Computed values

As measured, WS2 (single layer, P63/mmc) has a hole mass of 0.4 m_e (monolayer, film, 110 K, ARPES). r2SCAN+rVV10 predicts that 3R-tungsten(IV) sulfide [R3m, no. 160] has a harmonic average of the effective mass of holes over crystal directions of 0.655 m0.
MACE-MPA-0 (machine-learned potential) gives a Va_{Li}[0] center (next to 5 Li and 4 N) in Li16N8Nb2O [R-3, no. 148] (27-atom supercell, elemental reference states) an E_form of 1.60 eV.
optB86b-vdW gives the (10-11) surface of ThCu2 [P6/mmm] (10.1 Å film) (remark: doubtful: it includes the strain energy of another functional's geometry) a surface energy per unit area of 1.45 J/m².
DFT-HSE06 predicts that the (110) CsCl-type TiZn surface (10.9-Å-thick slab) (remark: doubtful: the step to a band edge, which was taken from another method's bands, may not hold here) has a calculated band gap Eg of 0.00 eV.
DFT-PBE predicts that Fe4Co3Ni intermetallic [P4/mmm, no. 123] has a c13 of 162.7 GPa, a c33 of 224.0 GPa, a c44 of 115.9 GPa and a highest spin moment of any atom of 2.788 Bohr magnetons.
r2SCAN+D3(BJ)-ATM predicts that BO4Sb [I41/amd, no. 141] has a volume of 8.9 Å³/atom.
PBE+D3(BJ) gives a two-dimensional crystal of HfSeTe [P3m1, no. 156] (2-layer-thick film) (remark: doubtful) a work function φ of 4.85 eV.
r2SCAN+rVV10 gives GaGeSbSnTe5 [P3m1, no. 156] (remark: doubtful: it includes the strain energy of another functional's geometry) a ΔE_mix vs. P3m1 Ge2SbGaTe5 and P3m1 Sn2SbGaTe5 of 4.474 meV per atom.
HSEsol predicts that a sheet of BiSb3Te4Se2 (remark: doubtful) has an ionization energy of 5.57 eV.
DFT-PBEsol predicts that Nb6O3Si2C [C2] has a theoretical density of 7.318 g/cm3, an avg. NN distance rNN of 2.264 Å, a length of lattice vector a of 4.380 Å, a unit-cell edge length b of 10.73 Å, a cell parameter along the c axis of 6.670 Å and a β (conventional cell) of 102.7 degrees.
PET-MAD-S 1.6 (machine-learned potential) predicts that Ag2CuSn intermetallic [P21/m, no. 11] has a Voigt–Reuss–Hill shear modulus of 21.54 GPa, a Young's modulus E in the Hill approximation of 59.73 GPa, a Hill-averaged Poisson ratio of 0.386, a polycrystalline longitudinal sound velocity of 3.491 km/s, a S-wave velocity of the polycrystalline material of 1.503 km/s and a Debye temperature derived from elastic moduli of 195.4 K.
PBE+D3(BJ) gives a two-dimensional crystal of ordered Ta0.5Nb0.5SSe [C2/m, no. 12] (1 monolayer) a near-Fermi-level density of states (DOS, window half-width ≈ 0.2 eV) of 0.533 states/eV per atom.
DFT-HSE06 predicts that a P_{Te} center in a sheet of BiSbSe2Te (1 in every 7 substituted) has a calculated largest spacing between adjacent energy levels near the Fermi level of 0.985 eV and a highest spin moment of any atom of 0.064 Bohr magnetons.
DFT-r2SCAN gives a Cu_{S}[0] center in famatinite Cu3S4Sb [I-42m, no. 121] (32-atom supercell) a near-Fermi-level density of states (DOS, window half-width ≈ 0.4 eV) of 0.264 states/eV per atom.
rev-vdW-DF2 predicts that a S_{N} center (site 1 of 2) in BN (boron nitride) [P-6m2, no. 187] (1 in every 18 substituted) (remark: doubtful: the cell's symmetry or starting geometry may have kept it from a lower structure) has a substitution energy E_sub of 6.73 eV.
RPBE+D3 predicts that a (110) slab of AlCu intermetallic [P4/mmm, no. 123] (4.0-Å-thick slab) (remark: doubtful: it includes the strain energy of another functional's geometry) has a surface energy per unit area of 1.62 J/m².
GFN1-xTB (tight binding) gives NbWSeS3 [Cm] a calculated band gap Eg of 0.00 eV.
DFT-PBE gives a neutral Sb vacancy in Al4PAs2Sb [Pmm2] (32-atom cell) a total spin moment ms of the cell of 1 Bohr magnetons.
PET-OMat-S (machine-learned potential) gives a Nb_{Fe}[0] center in iron niobium selenide (FeNbSe4) [P-6m2, no. 187] (24-atom supercell, elemental reference states) (remark: doubtful: it includes the strain energy of another functional's geometry) an E_form of -1.82 eV.
LAK gives silver thallium tin phosphide (AgTlSn2P4) [C2, no. 5] a calculated band gap Eg of 0.32 eV.
DFT-PBE gives a (111) slab of LaIn3 intermetallic [Pm-3m, no. 221] (5.5-Å-thick slab) a work function φ of 3.39 eV.
DFT-PBEsol gives the (110) D1a MoNi4 surface (4.1-Å-thick slab) a near-Fermi-level density of states (DOS, window half-width ≈ 0.2 eV) of 1.421 states/eV per atom.
DFT-r2SCAN predicts that lanthanum chromium tungsten oxide (La4CrWO12) [Amm2, no. 38] (remark: doubtful: it includes the strain energy of another functional's geometry) has a ΔHf of -3.10 eV per atom.
PBE0@PBE predicts that the (11-20) surface of LiCaAlF6 [P312] (10.0 Å film) has a conduction band minimum below the vacuum level of 1.46 eV.